We ran rev-vdW-DF2 on matlockite-type BiOBr (ε_[100] = +1.5%, uniaxial) and found that its lowest optical phonon at the zone centre (negative if imaginary) is 59.21 cm⁻¹.
We ran LDA on Si2GeSn (space group Pmm2) (biaxially strained by +2% in the (001) plane) and found that its lowest optical phonon at the zone centre (negative if imaginary) is 78.60 cm⁻¹.
We ran AM05 on Nb2HfN3 (space group P4/mmm) and found that its volume is 10.8 Å³/atom.
When Ti3NbSi4 (space group Pmmm) is calculated with PBE, the density of states within about 0.2 eV of the Fermi level is 0.575 states/eV per atom.
When hexagonal BN (biaxially strained by +3% in the (0001) plane) is calculated with GFN1-xTB (tight binding), the energy relative to the unstrained cell is 51.16 meV/atom and the mean in-plane stress, positive in tension is 27.89 GPa.
When rhombohedral Bi2Se3 (space group R-3m) (-2% biaxial strain in the (0001) plane) is calculated with PBE+D3(BJ), the lattice constant a is 4.062 Å, the lattice constant c is 29.04 Å, the density is 7.861 g/cm³, the mean distance to the nearest neighbour is 2.889 Å, the shortest distance from Bi to its first shell of neighbours is 2.848 Å and the longest distance from Bi to its first shell of neighbours is 3.053 Å. In the lab, unstrained Bi2Se3 (paraguanajuatite, R-3m) shows a density of 7.68 g/cm³ (single crystal). In the lab, unstrained Bi2Se3 (tetradymite, R-3m) shows a = 4.14, c = 28.7 Å (298 K).
We ran SevenNet-0 (machine-learned potential) on GeSe2 (space group Fdd2) (biaxially strained by +1.5% in the (001) plane) (remark: doubtful: it relaxed to a cell whose proportions differ from the given one's by over 8%) and found that its volume is 36.2 Å³/atom.
We ran vdW-DF-C09 on CdCl2 (space group R-3m) and found that its volume is 23.9 Å³/atom. As measured, it has a volume of 24.94 Å³/atom (diffraction).
When GaAgO2 (space group R3m) is calculated with LDA, the mean Fermi velocity is 1.314 10⁵ m/s.
We ran r2SCAN on MoZrK2O6 (space group P4/mmm) (at 2 gigapascals) and found that its change in volume is -1.200 %.
We ran r2SCAN on antifluorite SnMg2 (space group Fm-3m) (at 2 gigapascals) (remark: without LO-TO splitting) and found that its top optical phonon is 237 cm-1. In the lab, SnMg2 (antifluorite, Fm-3m) at ambient pressure shows a highest zone-centre phonon of 221 cm⁻¹ (ceramic, 300 K, Raman spectroscopy).
When MgSnCSe (space group R3m) is calculated with MACE-MPA-0 (machine-learned potential), the lowest optical phonon at the zone centre (negative if imaginary) is 90.33 cm⁻¹.
We ran PBE on AlScN2 (space group C2/m) and found that its computed band gap is 0.77 eV.
We ran LDA on β-FeTe and found that its lowest optical phonon at the zone centre (negative if imaginary) is 92.19 cm⁻¹.
When CdMg3O4 (space group Pm-3m) (biaxially strained by -1.5% in the (111) plane) is calculated with r2SCAN, the energy relative to the unstrained cell is 5.893 meV/atom and the mean in-plane stress, positive in tension is -5.379 GPa.
We ran PBE+D4 on a two-dimensional crystal of GaInSSe and found that its electron affinity is 4.26 eV.